## Ba2CaFeO4 in Pmmm, on the lattice of Sr2CaFeO4
DFT (PBEsol) results
density of states within about 0.2 eV of the Fermi energy: 0.279 states/eV per atom
spin polarization near E_F: -42.72 %
max. atomic spin moment m_s: 2.878 μ_B

## Ag2CoSn in P4/nmm
DFT-LDA results
density of states within about 0.2 eV of the Fermi energy: 0.471 states/eV per atom

## C5TaTi4 in R-3m, +1.5% biaxial strain in the (0001) plane, other dimensions held
DFT (PBEsol) results
density of states within about 0.2 eV of the Fermi energy: 0.220 states/eV per atom
strain energy: 9.356 meV per atom
average in-plane stress (tensile positive): 9.699 GPa

## Au2Hf in I4/mmm
DFT (PBEsol) results
density of states within about 0.2 eV of the Fermi energy: 0.498 states/eV per atom
mean carrier speed at the Fermi energy: 3.090 10⁵ m/s

## CCrTaV in P-3m1, at 6 GPa
LAK results
density of states within about 0.2 eV of the Fermi energy: 0.526 states/eV per atom

## 3R beta-In2Se3, +3% biaxial strain in the (0001) plane, other dimensions held
PBE+D3(BJ) results
remark: doubtful
density of states within about 0.2 eV of the Fermi energy: 0.105 states/eV per atom

## C2TaTi in R-3m
DFT-LDA results
density of states within about 0.2 eV of the Fermi energy: 0.298 states/eV per atom
mean carrier speed at the Fermi energy: 6.696 10⁵ m/s

## Cd2Si2Sr in P-3m1
DFT (PBE) results
density of states within about 0.2 eV of the Fermi energy: 0.659 states/eV per atom

## GaGeScTe4, two-dimensional crystal
DFT (r2SCAN) results
density of states within about 0.2 eV of the Fermi energy: 0.308 states/eV per atom

## CGeSn2 in R3m
DFT (r2SCAN) results
density of states within about 0.2 eV of the Fermi energy: 0.304 states/eV per atom
mean carrier speed at the Fermi energy: 10.02 10⁵ m/s

## FeNiTe2 in P-3m1, -1.5% biaxial strain in the (10-10) plane
DFT (PBE) results
density of states within about 0.2 eV of the Fermi energy: 0.916 states/eV per atom
mean carrier speed at the Fermi energy: 3.124 10⁵ m/s

## HfTaC2 in P4/mmm
DFT (r2SCAN) results
density of states within about 0.2 eV of the Fermi energy: 0.250 states/eV per atom
mean carrier speed at the Fermi energy: 8.594 10⁵ m/s
arithmetic mean of the Voigt and Reuss shear moduli: 219.5 GPa
VRH Young's modulus: 528.4 GPa
C11: 578.0 GPa
C12: 182.3 GPa
measured: HfTaC2 (alloy, Fm-3m): Young's modulus 549 GPa (95.7% dense)

## rock-salt GaAs in Fm-3m
DFT (PBE) results
density of states within about 0.2 eV of the Fermi energy: 0.578 states/eV per atom
mean carrier speed at the Fermi energy: 9.144 10⁵ m/s
arithmetic mean of the Voigt and Reuss shear moduli: 21.42 GPa
VRH Young's modulus: 58.57 GPa
E − E_WZ: 298.6 meV per atom
measured: GaAs (F-43m): Young's modulus 116 GPa; GaAs (zincblende, F-43m): shear modulus 48.8 GPa (isotropic polycrystal average)

## ErH2K in P-3m1, on the lattice of KLaH2
DFT (r2SCAN) results
density of states within about 0.2 eV of the Fermi energy: 0.679 states/eV per atom
mean carrier speed at the Fermi energy: 1.370 10⁵ m/s
spin polarization near E_F: -75.66 %
max. atomic spin moment m_s: 2.848 μ_B

## AsGa3N2 in P3m1, -1% biaxial strain in the (0001) plane
DFT (r2SCAN) results
density of states within about 0.2 eV of the Fermi energy: 0.096 states/eV per atom
strain energy: 2.568 meV per atom
average in-plane stress (tensile positive): -2.721 GPa

## LaBi in Fm-3m
DFT (PBEsol) results
density of states within about 0.2 eV of the Fermi energy: 0.152 states/eV per atom
mean carrier speed at the Fermi energy: 5.244 10⁵ m/s

## L10 PdZn, -2% uniaxial strain along [100]
PW91 results
density of states within about 0.2 eV of the Fermi energy: 0.215 states/eV per atom
mean carrier speed at the Fermi energy: 11.33 10⁵ m/s
strain energy: 4.182 meV per atom
uniaxial stress σ (positive in tension): -3.829 GPa

## MoN2V in P6_3/mmc
AM05 results
density of states within about 0.2 eV of the Fermi energy: 0.294 states/eV per atom

## CuGe in P6/mmm
AM05 results
density of states within about 0.2 eV of the Fermi energy: 0.392 states/eV per atom

## CoFe6Mn in Pmm2, at 12 GPa
DFT (PBEsol) results
density of states within about 0.2 eV of the Fermi energy: 1.132 states/eV per atom

## HfGe2 in Cmcm
AM05+SOC results
density of states within about 0.2 eV of the Fermi energy: 0.278 states/eV per atom

## AuCu3-type In3Sc in Pm-3m
SCAN results
remark: doubtful
density of states within about 0.2 eV of the Fermi energy: 0.477 states/eV per atom
mean carrier speed at the Fermi energy: 6.206 10⁵ m/s

## TiW2 in Fmmm
DFT (PBE) results
density of states within about 0.2 eV of the Fermi energy: 0.977 states/eV per atom
mean carrier speed at the Fermi energy: 4.662 10⁵ m/s

## In2O in Pn-3m
DFT-LDA results
density of states within about 0.2 eV of the Fermi energy: 0.499 states/eV per atom
C11: 84.47 GPa
C12: 54.21 GPa
C44: -9.16 GPa